Computed values

optB88-vdW predicts that NbZn2Al in P4/mmm has a computed band gap E$_{g}$ of 0.0 eV.
r2SCAN+D3(BJ)-ATM predicts that VGe2 in P6222 has a computed band gap E$_{g}$ of 0.0 eV.
r²SCAN gives Ti$_{2}$Ru$_{7}$ in No. 69 a computed band gap E$_{g}$ of 0.0 eV.
r²SCAN predicts that Ag$_{3}$Sn in No. 225 (in the Pd$_{3}$Sn lattice) has a computed band gap E$_{g}$ of 0.0 eV. Experimentally, unstrained Ag3Sn (Pmmn) has a band gap of 0 eV (a metal, no gap).
vdW-DF-cx predicts that ZnGa$_{3}$AsTe$_{4}$ in No. 1 has a computed band gap E$_{g}$ of 0.7 eV.
DD-r2SCANH predicts that Pb$_{2}$ZrO$_{2}$Se$_{2}$ in No. 139 ([110] axis strained uniaxially by +3%) has a computed band gap E$_{g}$ of 1.9 eV.
r2SCAN+D3(BJ) predicts that NiSe$_{2}$ (nickel diselenide) in No. 166 (in the NiS$_{2}$ lattice) (remark: doubtful: it relaxed to a cell whose proportions differ from the given one's by over 8%) has a computed band gap E$_{g}$ of 0.0 eV.
SG4 predicts that Hf2Ti4AuSb in Pm has a computed band gap E$_{g}$ of 0.0 eV.
LDA predicts that C40H42 in P-1 has a computed band gap E$_{g}$ of 1.5 eV. When C40H42 (P-1) is measured, the optical gap is 2.47 eV (film, optical absorption onset).
optB88-vdW predicts that CuN3 in I41/amd has a computed band gap E$_{g}$ of 0.9 eV. Measurements on CuN3 (I41/a) find a band gap of 4.17 eV.
r2SCAN0 predicts that PtZnC$_{4}$N$_{4}$ in No. 132 (at 3 GPa) has a computed band gap E$_{g}$ of 6.1 eV.
TPSSh predicts that Al$_{8}$N$_{4}$AsP$_{3}$ in No. 8 ([010] axis strained uniaxially by +2.25%) has a computed band gap E$_{g}$ of 0.8 eV.
GW (G0W0 from HSE06) gives elpasolite cesium silver bismuth chloride a computed band gap E$_{g}$ of 3.4 eV. Experiment gives it a band gap of 2.5 eV (single crystal, diffuse reflectance).
HSE03 gives MnPd$_{2}$Pt$_{9}$ in No. 123 a computed band gap E$_{g}$ of 0.0 eV.
HSE06 predicts that ScPdNiGa in No. 186 has a computed band gap E$_{g}$ of 0.0 eV.
r²SCAN predicts that Hf3GaC in Cmcm has a computed band gap E$_{g}$ of 0.0 eV.
HSE06 predicts that Ag$_{3}$Ni$_{2}$F$_{7}$ in No. 139 (at 16 GPa) has a computed band gap E$_{g}$ of 2.9 eV.
GW (G0W0 from HSE06) gives Mg$_{3}$In$_{2}$O$_{6}$ in No. 160 a computed band gap E$_{g}$ of 3.5 eV.
vdW-DF3-opt2 gives Mg$_{3}$Hg$_{2}$STe$_{4}$ in No. 160 a computed band gap E$_{g}$ of 0.3 eV.
HSE06 predicts that TaVO$_{5}$ in No. 26 (+4.5% biaxial strain parallel to (001), zero out-of-plane strain) has a computed band gap E$_{g}$ of 2.6 eV.
WC predicts that Ti$_{2}$WB$_{2}$ in No. 127 has a computed band gap E$_{g}$ of 0.0 eV.
HSE06 predicts that CuInSe$_{2}$ (copper indium diselenide) in No. 12 (P2/m chemical order, 50% hetero-pairs) has a computed band gap E$_{g}$ of 0.0 eV. In the lab, CuInSe2 (phase not stated) shows a band gap of 1.04 eV (direct, p-type).
HSE06 predicts that Pd4Ge in P4/nbm has a computed band gap E$_{g}$ of 0.0 eV.
LDA predicts that Rh$_{3}$Ni in No. 166 (in the Co$_{3}$Ni lattice) has a computed band gap E$_{g}$ of 0.0 eV.